Crystal & Symmetry & System & Theory & Remark & Result & measured \\
\hline
TaZr$_{5}$ & P$\bar{6}$2m & - & r2SCAN & - & lowest zone-centre optic mode frequency (negative when imaginary) 64.46 cm-1 & - \\
CaPdNiP2 & I-4m2 & +3.6% uniaxial strain along [001], other dimensions held & PBEsol & without LO-TO splitting & maximum zone-center phonon frequency (no LO-TO splitting) 348 cm-1 & - \\
SnMg$_{4}$Ge$_{3}$N$_{8}$ & P1 & - & PBEsol & - & electron effective mass 0.22 m_0 & - \\
In2AlAsSb2 & P3m1 & -1% biaxial strain in the (0001) plane & PET-OMat-S (machine-learned potential) & - & strain-induced change in total energy 1.786 meV atom⁻¹; mean in-plane stress σ$_{∥}$ (positive = tensile) -0.900 GPa & - \\
Hf$_{2}$GeN & P6$_{3}$/mmc & using the Ti$_{2}$GeN cell parameters & r2SCAN+rVV10 & - & calculated E$_{gap}$ 0.00 eV & - \\
Nb$_{8}$TiHf & Cmmm & (010) plane strained biaxially by +3% & OFR2 & - & V/N 18.2 A^3/atom & - \\
CdCaF$_{4}$ & P4/mmm & - & LDA (VWN) & - & calculated E$_{gap}$ 3.94 eV & - \\
Nb$_{2}$TiZrN$_{4}$ & Pmm2 & - & r2SCAN & - & density of states within about 0.2 eV of the Fermi energy 0.348 states/eV per atom & - \\
TlK$_{2}$AsCl$_{6}$ & R3 & under biaxial strain of +1.6% in the (11$\bar{2}$0) plane, other dimensions fixed & AK13 & doubtful: the cells may differ in a second way, such as a distortion that only some of them made, so their differences needn't come from the stated change & calculated E$_{gap}$ 3.32 eV & - \\
zirconium ditelluride & R$\bar{3}$m & under biaxial strain of +1% in the (0001) plane, other dimensions fixed & HSE06+D3(BJ) & without LO-TO splitting & maximum zone-center phonon frequency (no LO-TO splitting) 230 cm-1 & - \\
LaYMn2Co2P4 & C222 & - & r2SCAN & - & density of states within about 0.2 eV of the Fermi energy 0.512 states/eV per atom & - \\
Ni$_{2}$LaP$_{2}$ & I4/mmm & (001) plane strained biaxially by +2% & LDA & - & V/N 14.9 A^3/atom & unstrained Ni2LaP2 (I4/mmm): volume 15.47 Å³/atom (diffraction) \\